- hafnium molybdenum gallium carbide (HfMoGaC) in P-3m1: PET-OMAD-S (machine-learned potential) (remark: without LO-TO splitting) maximum zone-center phonon frequency (no LO-TO splitting) 639 cm^-1
- BaIr2Ru intermetallic in R3m: DFT-HSE06 mean density of states in a window of roughly ±0.2 eV centred on E_F 0.865 states/eV per atom, mean magnitude of the group velocity on the Fermi surface 3.606 10⁵ m/s
- Fr2Rb2Cu3AgTe4 in Cm: DFT-PBEsol E_f -0.53 eV per atom
- rubidium silver telluride (RbAg3Te2) in P-3m1: WC (remark: doubtful: it relaxed to a cell whose proportions differ from the given one's by over 8%; without LO-TO splitting) maximum zone-center phonon frequency (no LO-TO splitting) 239 cm^-1
- Ga2Al2S2TeSe3 in P1: DFT-HSE06 (remark: doubtful: it includes the strain energy of another functional's geometry) mixing energy relative to GaAlSSe2 and GaAlSTe2 in the Cc structure 4.061 meV per atom
- lead cadmium tin sulfide (Pb2CdSn2S5) in R-3m: PET-OMat-S (machine-learned potential) volume 24.9 Å³ per atom
- HfSiO4 (hafnium silicate) in I41/amd, biaxially strained by +2% in the (110) plane: vdW-DF-cx lowest zone-centre optic mode frequency (negative when imaginary) 125.1 cm^-1
- CdI2-type silicon disulfide, -1% [11-20] uniaxial strain: rVV10 (remark: without LO-TO splitting) maximum zone-center phonon frequency (no LO-TO splitting) 547 cm^-1; vs experimental value: unstrained SiS2 (bulk chain structure of edge-sharing tetrahedra, Ibam): highest zone-centre phonon = 630 cm⁻¹ (Raman)
- cadmium tin selenide (Cd4SnSe5) in I4/mmm: TM E_f -0.50 eV per atom
- Mn3Pt intermetallic in R-3m: DFT-PBEsol mean density of states in a window of roughly ±0.4 eV centred on E_F 1.336 states/eV per atom, DOS spin polarization near E_F 9.62 %, maximum site-projected spin moment 0.534 Bohr magnetons; vs experimental value: Mn3Pt (Pm-3m): ordered moment = 3 μB (for Mn, 77 K, neutron powder diffraction)
- As4S3O in P1: r2SCAN+D3(BJ) volume 22.3 Å³ per atom
- Sn2GeSi in P3m1, biaxially strained by +0.75% in the (11-20) plane: DFT-HSE06 mean density of states in a window of roughly ±0.2 eV centred on E_F 0.136 states/eV per atom
- gallium aluminum arsenide (Ga2AlAs3) in Cmc21: PET-OMAD-S+D3(BJ) (machine-learned potential) volume 22.1 Å³ per atom
- potassium lithium vanadium oxide (KLi2VO4) in I-42m, at a pressure of 2.5 GPa: DD-r2SCANH computed energy band gap 7.30 eV
- ZrPt2Cu intermetallic in I4/mmm: LDA (VWN) computed energy band gap 0.00 eV
- Zr6MoSn intermetallic in Pm-3: DFT-HSE06 computed energy band gap 0.00 eV
- FeRh2Sn in I4/mmm: DFT-r2SCAN (remark: not the ground state) mean density of states in a window of roughly ±0.4 eV centred on E_F 0.760 states/eV per atom, highest Γ-point phonon frequency of the simulation cell 228.9 cm^-1, maximum site-projected spin moment 3.429 Bohr magnetons
- potassium sodium cadmium sulfide (KNaCdS2) in I-4m2: DFT-r2SCAN ρ 3.090 g/cc, avg. NN distance r_NN 2.830 angstrom, a-axis length 4.325 angstrom, c 13.71 angstrom, S-site bond length averaged over the 4 nearest neighbours 2.634 angstrom
- cadmium thorium fluoride (CdThF6) in Fm-3m: DFT-HSE06 volume 22.3 Å³ per atom
- zincblende magnesium selenide, biaxially strained by +0.8% in the (001) plane: DD-r2SCANH computed direct band gap 4.410 eV; vs experimental value: unstrained MgSe (zinc blende, F-43m): band gap = 4.05 eV (300 K)
- SrCaZnTeO6 in Cm: MACE-MPA-0+D3(BJ) (machine-learned potential) bulk modulus B_0 133 GPa
- BAl4SbAs4 in Imm2, at a pressure of 6 GPa: DFT-PBEsol (remark: without LO-TO splitting) maximum zone-center phonon frequency (no LO-TO splitting) 625 cm^-1
- KGaBr3 in C2/m, on the lattice of RbGaBr3: DFT-r2SCAN (remark: without LO-TO splitting) maximum zone-center phonon frequency (no LO-TO splitting) 309 cm^-1
- BaIn2TeSe3 in C2: DFT-HSE06 ρ 5.157 g/cc, avg. NN distance r_NN 2.753 angstrom, a-axis length 6.849 angstrom, b-axis lattice constant 11.72 angstrom, c 6.654 angstrom, β (conventional cell) 118.1 deg
- Sc2IrCu intermetallic in Fm-3m, biaxially strained by +0.8% in the (110) plane: DFT-r2SCAN mean density of states in a window of roughly ±0.2 eV centred on E_F 0.558 states/eV per atom, mean magnitude of the group velocity on the Fermi surface 5.110 10⁵ m/s, E_strain 1.301 meV per atom, mean in-plane stress σ_∥ (positive = tensile) 1.571 GPa
- iron copper nitride (FeCuN) in P4/nmm: DFT-HSE06 (remark: doubtful) lowest zone-centre optic mode frequency (negative when imaginary) 85.43 cm^-1
- Li3SbSeS3 in Cm: DFT-r2SCAN E_f -0.98 eV per atom
- Cs3F2Cl in P-3m1: r2SCAN+SOC E_f -2.63 eV per atom
- ferroelectric lithium niobate in R3c, biaxially strained by +1% in the (11-20) plane: WC E_strain 1.760 meV per atom, mean in-plane stress σ_∥ (positive = tensile) 2.370 GPa
- InAl2GaAsSb3 in Pm: MVS computed direct band gap 1.087 eV
- InBN2 in P-4m2: PET-MAD-S 1.6+D3(BJ) (machine-learned potential) shear modulus (VRH average) 101.4 GPa, Young's modulus (Voigt–Reuss–Hill average) 264.6 GPa, elastic constant C11 397.0 GPa, elastic constant C12 72.22 GPa, elastic constant C13 168.4 GPa, elastic constant C33 455.1 GPa
- In4P2BiSb in P-4m2: PET-OMAD-S (machine-learned potential) lowest zone-centre optic mode frequency (negative when imaginary) 29.66 cm^-1